DFT results

| crystal | symmetry | case | observed | functional | remark | result |
|---|---|---|---|---|---|---|
| Cr1 Mo5 P4 Zr1 | Amm2 | - | - | SevenNet-l3i5 (machine-learned potential) | - | V/N 14.8 Å³/atom |
| (100) Ir2 La2 P3 Pt2 surface | I-4m2 | 6.1 Å thin film | - | SOGGA | - | theoretical band gap E_g 0.00 eV |
| (10-10) V2 W1 surface | P-3m1 | 3.7 Å thin film | - | HSE06 | - | theoretical band gap E_g 0.00 eV |
| Ta4CoP | P4/mcc | (101) surface, 3.8 Å film | - | HSE06 | - | average DOS within approximately ±0.2 eV of the Fermi level 0.584 states/eV per atom |
| Ba3 Br1 In1 Se4 | Fmmm | S_Br, on 1 of 4 sublattice sites | - | r2SCAN | - | substitution energy 2.50 eV |
| Ag5 Cu1 Sb2 Sn2 | Pm | - | - | HSE06 | - | V/N 21.0 Å³/atom |
| Ga2 Mo1 Ti3 | Cmmm | - | - | PET-OMAD-S (machine-learned potential) | without LO-TO splitting | maximum zone-center phonon frequency (no LO-TO splitting) 303 cm^-1 |
| (10-10) Mo1 Pd5 surface | P-62m | 12.4 Å thin film | - | N12 | - | theoretical band gap E_g 0.00 eV |
| Ni2 P2 U1 | I4/mmm | Cu_Ni, on 1 of 10 sublattice sites | - | HSE06 | - | average DOS within approximately ±0.4 eV of the Fermi level 0.378 states/eV per atom; spin polarisation of the electronic states near the Fermi level 10.24 %; total magnetic moment per cell 12.95 μB; largest on-site spin moment 2.028 μB |
| AgCu2GaS4 | I-42m | Si substituting for Ga, 1 in 4 | - | SOGGA11 | - | average DOS within approximately ±0.4 eV of the Fermi level 0.621 states/eV per atom |
| P1 Pd1 Sc1 | P-62m | - | - | r2SCAN-L | doubtful: it includes the strain energy of another functional's geometry | formation energy per atom -1.22 eV/atom |
| Cd1 Mg5 S6 | - | film with its surfaces parallel to the (010) planes, ~11 Å slab cut parallel to the {110} planes of the cubic parent structure | - | HSE12s | - | theoretical direct band gap 2.419 eV |
| Ge2 In1 Yb2 | P4/mbm | Al_In, on 1 of 6 sublattice sites | - | HSE06 | doubtful: it includes the strain energy of another functional's geometry | substitution energy 0.18 eV |
| B1 Br2 K1 O3 Zn2 | R32 | Sb_Zn, on 1 of 14 sublattice sites | undoped B1 Br2 K1 O3 Zn2 (R32): optical gap 6.01 eV (UV absorption edge) | PBEsol | - | theoretical largest gap near E_F 2.504 eV; theoretical HOMO-LUMO energy gap ΔE_HL 0.000 eV |
| (100) Ag2 Cu1 Se4 Sn1 surface | I-4 | 8.8 Å thin film | - | HSE06 | - | theoretical band gap E_g 0.00 eV |
| Ge1 P1 Ru2 Y1 | I4mm | V_Ge^{×}, 25 atoms/cell | - | MGGAC | - | average DOS within approximately ±0.4 eV of the Fermi level 0.539 states/eV per atom |
| KLi2LuSb2 | P-3m1 | Ti substituting for Lu, 1 in 4 | - | r2SCAN | - | lattice parameter a 4.653 Å; c 8.420 Å; doped-site bond distance d_avg, averaged over the 12 nearest neighbours 3.084 Å; atomic volume change ΔΩ/Ω_0 -1.597 % |
| C4 Ge4 Pb1 Si6 Sn1 | Amm2 | - | - | MACE-MPA-0 (machine-learned potential) | doubtful: it relaxed to a cell whose proportions differ from the given one's by over 8% | formation energy per atom 0.27 eV/atom |
| B3 Ga1 Mo3 | Imm2 | - | - | HSE06 | doubtful: it includes the strain energy of another functional's geometry | E_mix (ref. Mo3B4 and Mo3Ga4, both Immm) 17.66 meV per atom |
| orthorhombic MnAl6 | - | - | - | r2SCAN+rVV10 | - | average DOS within approximately ±0.4 eV of the Fermi level 0.308 states/eV per atom |
| Au4 Pd1 Y1 | R3m | - | - | MS2 | - | average DOS within approximately ±0.4 eV of the Fermi level 0.429 states/eV per atom |
| (001) Sn2 Y1 Zn2 surface | Cmcm | 6.5 Å thin film | - | optPBE-vdW | doubtful | average DOS within approximately ±0.2 eV of the Fermi level 0.693 states/eV per atom |
| (001) Sc1 Zn3 Zr1 surface | Cmcm | 8.5 Å thin film | - | r2SCAN+D3(BJ)-ATM | - | vacuum work function 4.08 eV |
| (100) F1 H4 K5 surface | Immm | 5.9 Å thin film | - | HSE06 | - | theoretical direct band gap 3.502 eV |